Compound	Space group	Theory	Remark	Highest Γ-point phonon frequency [cm^-1]	lab value
YNb3S6	P63/mcm	r2SCAN meta-GGA	without LO-TO splitting	426	-
Sr2PtHfO6	C2/m	r2SCAN meta-GGA	without LO-TO splitting	815	-
SnV4O12	C2	r2SCAN meta-GGA	without LO-TO splitting	1063	-
Ag3CrF8	C222	r²SCAN+U	has imaginary modes; without LO-TO splitting	560	-
BaGe(BO3)2	R-3	r2SCAN meta-GGA	without LO-TO splitting	1239	-
AgAsF6	R-3	r2SCAN meta-GGA	without LO-TO splitting	667	-
LaFe2SnO6	P1	r²SCAN+U	without LO-TO splitting	623	-
Cs2PdC2	P-3m1	r2SCAN meta-GGA	without LO-TO splitting	1861	highest zone-centre phonon = 1841 cm⁻¹ (powder, Raman)
NaAg3O2	Ibam	r2SCAN meta-GGA	without LO-TO splitting	502	-
La2Cu2O2SeS	P4mm	r2SCAN meta-GGA	without LO-TO splitting	456	-
AgInCr4S8	F-43m	r2SCAN meta-GGA	without LO-TO splitting	384	-
(NH4)2NaCrF6	Fm-3m	r²SCAN+U	has imaginary modes; without LO-TO splitting	3491	-
CaSe2O5	C2/c	r2SCAN meta-GGA	has imaginary modes; without LO-TO splitting	887	-
double perovskite Sr2InTaO6	-	r2SCAN meta-GGA	without LO-TO splitting	813	-
C24H20BNa (sodium tetraphenylborate)	I-42m	r²SCAN+rVV10	has imaginary modes; without LO-TO splitting	3196	-
AgCrTeO6	Cc	r2SCAN meta-GGA	without LO-TO splitting	690	-
Ba3BiP	Pnma	r²SCAN+rVV10	without LO-TO splitting	240	-
CaLa2RhO6	P21/c	PBEsol+U	without LO-TO splitting	641	-
TiSnO3	I4/m	r²SCAN+rVV10	has imaginary modes; without LO-TO splitting	824	TiSnO3 (R-3): highest zone-centre phonon = 706 cm⁻¹ (powder, 300 K, Raman)
AgZnCr4S8	F-43m	r2SCAN meta-GGA	without LO-TO splitting	389	-
Fe2AlGe	P4/mmm	r2SCAN meta-GGA	has imaginary modes; without LO-TO splitting	347	-
Cs3Pb2(CO3)3I	C2/m	r2SCAN meta-GGA	without LO-TO splitting	1489	-
CuCrO4 (copper(II) chromate)	C2/c	r2SCAN meta-GGA	without LO-TO splitting	978	-
LaMg3Sb3	R-3	r²SCAN+rVV10	without LO-TO splitting	265	-